trigonal ordered AlTe0.25Se0.5S0.25 in P3m1
functional: SevenNet-l3i5+D3(BJ) (machine-learned potential)
elastic stiffness constant C44: 5.26 GPa
Poisson's ratio (Voigt–Reuss–Hill average): 0.279

triclinic Li7Nb12S24 in P-1
functional: MACE-MPA-0 (machine-learned potential)
heat of formation: -1.2 eV per atom

tetragonal Bi4Ge3O12 in I4/mmm
functional: MACE-MPA-0+D3(BJ) (machine-learned potential)
remark: without LO-TO splitting
highest optical phonon frequency at Γ: 784 cm^-1
experiment: Bi4Ge3O12 (cubic eulytite, I-43d): highest zone-centre phonon = 816 cm⁻¹ (single crystal, 300 K, polarized Raman)

Y4CuAuZn2 in Pmm2
functional: DFT (r2SCAN)
heat of formation: -0.5 eV per atom